When MgPd₆Au (P4/mmm, no. 123) (+1.5% biaxial strain in the (110) plane) is calculated with DFT (PBEsol), the mean density of states in a window of roughly ±0.2 eV centred on E_F is 1.047 states/eV per atom, the strain-induced change in total energy is 5.380 meV/atom and the average in-plane stress (tensile positive) is 3.846 GPa.
In the lab, In0.5Ga0.5N (alloy, wurtzite, P63mc) shows a band gap of 1.75 eV (film, 295 K, optical absorption). We ran DFT (PBEsol) on ordered In₀.₅Ga₀.₅N (P3m1, no. 156) (+2.4% uniaxial strain along [0001], other dimensions held) (remark: doubtful: the gap is so narrow that the bands may be crossed or inverted) and found that its theoretical energy band gap is 0.1 eV.
When Sc₂CO (R-3m, no. 166) (on the lattice of In2CO) is calculated with DFT (PBE) (remark: doubtful: the gap is so narrow that the bands may be crossed or inverted), the theoretical minimum direct energy gap is 0.596 eV.
We ran DFT (PBEsol) on ZnHfO₃ (R3c, no. 161) and found that its directional harmonic mean hole mass ⟨1/m_h*⟩⁻¹ is 2.658 m_0.
When InScO₃ (R32, no. 155) is calculated with DFT (PBEsol), the theoretical minimum direct energy gap is 2.932 eV.
We ran DFT (PBE) on CrTi₆C₄Al (P-6m2, no. 187) and found that its cell volume per atom is 13 Å^3/atom.
We ran PET-MAD-S 1.6 (machine-learned potential) on Ti₂NbCo₉ (Cmmm, no. 65) and found that its cell volume per atom is 11 Å^3/atom.
When In2GaP2Sb (I4mm) is calculated with RPBE, the theoretical energy band gap is 0.0 eV.
We ran DFT (PBEsol) on a sheet of AgC12 and found that its mean density of states in a window of roughly ±0.2 eV centred on E_F is 0.079 states/eV per atom.
When LuCuSbI (P3m1, no. 156) is calculated with PET-OMat-S+D3(BJ) (machine-learned potential), the cell volume per atom is 29 Å^3/atom.
We ran WC on Ru6GeAs (R-3m) and found that its mean density of states in a window of roughly ±0.2 eV centred on E_F is 1.159 states/eV per atom.
Experimentally, unstrained SiO2 (amorphous) has a band gap of 8.9 eV (approximate). We ran PBE+D3(BJ) on SiO2 (P6222) (+0.5% biaxial strain in the (0001) plane) and found that its theoretical energy band gap is 5.6 eV.
Experiment gives unstrained Ba2YInSe5 (Cmc21) a band gap of 2.31 eV (powder, diffuse reflectance). When Ba₂YInSe₅ (Cmc2₁, no. 36) (-0.5% biaxial strain in the (001) plane) is calculated with r2SCAN meta-GGA, the theoretical energy band gap is 1.6 eV.
Measurements on unstrained H3TeCCl3 (P21/c) find a volume of 18.84 Å³/atom (diffraction). When H₃TeCCl₃ (P2₁/c, no. 14) (+1% uniaxial strain along [010]) is calculated with rev-vdW-DF2, the cell volume per atom is 19 Å^3/atom.
When CsGeI₃ (P4/mbm, no. 127) is calculated with r2SCAN meta-GGA, the minimum pair distance r_min around Cs sites is 4.133 Å.
When Na₂WO₄ (Fd-3m, no. 227) (-4.5% uniaxial strain along [111]) is calculated with DFT (PBEsol) (remark: doubtful), the directional harmonic mean hole mass ⟨1/m_h*⟩⁻¹ is 4.110 m_0.
When ZrIr₃Si₃Ge (Pm, no. 6) is calculated with PET-MAD-S 1.6 (machine-learned potential), the lowest optical phonon frequency at Γ (imaginary shown as negative) is 45.21 1/cm.
When NbOTe (Pmn2₁, no. 31) (at 20 GPa) is calculated with DFT (PBEsol), the mean density of states in a window of roughly ±0.2 eV centred on E_F is 0.529 states/eV per atom.
We ran rev-vdW-DF2 on WReS₄ (P-6m2, no. 187) and found that its formation energy is -0.7 eV per atom.
When SnHgSe2 (R-3m) is calculated with r2SCAN meta-GGA, the formation energy is -0.3 eV per atom.
When ordered Ga₀.₅Al₀.₅Sb (Cm, no. 8) (+1.5% uniaxial strain along [010]) is calculated with r2SCAN meta-GGA, the a is 14.42 Å, the b is 4.426 Å, the c-axis lattice parameter is 12.22 Å, the mass per unit volume is 4.797 g/cm3, the mean nearest-neighbour (NN) spacing is 2.665 Å and the shortest Ga nearest-neighbour distance is 2.658 Å.
When GaBO2S (Ima2) is calculated with DFT (PBEsol), the cell volume per atom is 13 Å^3/atom.
Measurements on HfS2 (P-3m1) find a band gap of 2.0 eV (1T layered). We ran r2SCAN meta-GGA on 1T-HfS2 (P-3m1) and found that its theoretical energy band gap is 1.2 eV.
We ran PET-MAD-S 1.6 (machine-learned potential) on ordered Sc₀.₇₅Al₀.₂₅N (I4/mmm, no. 139) (+0.5% biaxial strain in the (001) plane) (remark: without LO-TO splitting) and found that its highest optical phonon frequency at Γ is 618 1/cm.